formula & space group & system & functional & remark & result & experimental value \\
\hline
ordered Ga0.5Al0.5P0.75As0.25 & Amm2 & +5.4% [001]/[010] shear strain & PBEsol & doubtful & mean electronic dielectric constant ε∞ 10.01; mean long-wavelength refractive index 3.163 & - \\
Na4HgP2 & R-3m & - & PBEsol & doubtful & mean electronic dielectric constant ε∞ 6.075; mean long-wavelength refractive index 2.465 & - \\
MgGeZn2O4 & P3m1 & - & PBE & - & mean electronic dielectric constant ε∞ 5.290; mean long-wavelength refractive index 2.300 & - \\
diindium pentatelluride & I4/m & - & PBEsol & doubtful & mean electronic dielectric constant ε∞ 16.25; mean long-wavelength refractive index 4.032 & - \\
ordered Hg0.5Mg0.5S & P3m1 & uniaxial strain ε = -2% along [0001] & PBE & doubtful & mean electronic dielectric constant ε∞ 6.654; mean long-wavelength refractive index 2.580 & - \\
gallium monophosphide & - & - & PBE & - & mean electronic dielectric constant ε∞ 10.64; mean long-wavelength refractive index 3.262; refractive index difference ne − no 0.000 & electronic permittivity = 9.11 (cubic), refractive index = 3.3 (at 650 nm) \\
w-boron nitride & - & uniaxial strain ε = +1% along [11-20] & PBE & - & mean electronic dielectric constant ε∞ 4.607 & unstrained BN (phase not stated): electronic permittivity = 4.5 \\
rock-salt NaCl & Fm-3m & - & PBE+D3 & - & mean electronic dielectric constant ε∞ 2.503; mean long-wavelength refractive index 1.582; refractive index difference ne − no 0.000 & electronic permittivity = 2.33 (square of refractive index), refractive index = 1.5442 (at 589 nm, 293 K) \\
tetragonal lead(II) titanate & - & - & LDA & - & mean electronic dielectric constant ε∞ 7.170; mean long-wavelength refractive index 2.678; refractive index difference ne − no -0.113 & electronic permittivity = 7 (300 K), refractive index = 2.668 (ceramic, at 633 nm) \\
TiSi2O6 & C2 & +2% equibiaxial strain in (100) & PBE & - & mean electronic dielectric constant ε∞ 2.812; mean long-wavelength refractive index 1.677 & - \\
BaAuTeF & P4/nmm & - & LDA & doubtful & mean electronic dielectric constant ε∞ 9.167; mean long-wavelength refractive index 3.028 & - \\
ordered Mg0.5Cd0.5Te & R3m & - & PBE & doubtful & mean electronic dielectric constant ε∞ 6.936; mean long-wavelength refractive index 2.634 & - \\
potassium hydride & Fm-3m & - & PBE & - & mean electronic dielectric constant ε∞ 2.722; mean long-wavelength refractive index 1.650; refractive index difference ne − no 0.000 & refractive index = 1.453 (cubic, at 589 nm) \\
Hf3ZrO8 & P-42m & +2% biaxial strain in the (001) plane & PBEsol & - & mean electronic dielectric constant ε∞ 5.280; mean long-wavelength refractive index 2.298; refractive index difference ne − no -0.154 & - \\
wurtzite boron monoarsenide & - & - & LDA & - & mean electronic dielectric constant ε∞ 9.683 & - \\
wurtzite cadmium monosulfide & - & +2% equibiaxial strain in (0001), other strain components zero & PBEsol & doubtful & mean electronic dielectric constant ε∞ 6.362; mean long-wavelength refractive index 2.522 & unstrained CdS (greenockite, P63mc): refractive index = 2.506 (at 589 nm); unstrained CdS (hexagonal, P63mc): electronic permittivity = 5.3 (298 K) \\
ZnTe & F-43m & +0.5% biaxial strain in the (001) plane & PBE & doubtful & mean electronic dielectric constant ε∞ 9.094; mean long-wavelength refractive index 3.016 & unstrained ZnTe (F-43m): electronic permittivity = 7.28 (300 K); unstrained ZnTe (zincblende, F-43m): refractive index = 3.06 (single crystal, at 589 nm, 298 K) \\
wurtzite GaN & P63mc & - & PBE & - & mean electronic dielectric constant ε∞ 5.759; mean long-wavelength refractive index 2.400 & electronic permittivity = 5.35, refractive index = 2.33 \\
rock-salt rubidium hydride & - & - & PBEsol & - & mean electronic dielectric constant ε∞ 2.956; mean long-wavelength refractive index 1.719; refractive index difference ne − no 0.000 & - \\
potassium hexachloroniobate(V) & F-43m & - & PBE+D3(BJ) & - & mean electronic dielectric constant ε∞ 3.371; mean long-wavelength refractive index 1.836; refractive index difference ne − no 0.000 & - \\
aluminium nitride & - & uniaxial strain ε = +1% along [1-100] & PBE & - & mean electronic dielectric constant ε∞ 4.484 & unstrained AlN (P63mc): electronic permittivity = 4.6 \\
InAl2B2N5 & R3m & - & PBEsol & doubtful & mean electronic dielectric constant ε∞ 5.824; mean long-wavelength refractive index 2.413 & - \\
wurtzite boron monophosphide & - & - & PBEsol+D3(BJ) & - & mean electronic dielectric constant ε∞ 9.292 & BP (F-43m): electronic permittivity = 7.8 (300 K) \\
CsMgBr3 & P63/mmc & on the lattice of CsCdBr3 & PBE & - & mean electronic dielectric constant ε∞ 2.845; mean long-wavelength refractive index 1.687; refractive index difference ne − no 0.033 & - \\